Calculated properties

compound  symmetry  method  energy of formation [eV per atom]  experiment
monoclinic RhCu₂SrN₃  Pm  r2SCAN  -0.13  -
monoclinic VRu₂O₇  P2/c  r2SCAN+rVV10  -1.61  -
Mo4RhB4  C2/m  r2SCAN  -0.46  -
orthorhombic FeDyO₃  Pnma  r2SCAN  -2.84  formation enthalpy = -1370 kJ/mol (298.15 K, solid-state electrochemical cells and DSC)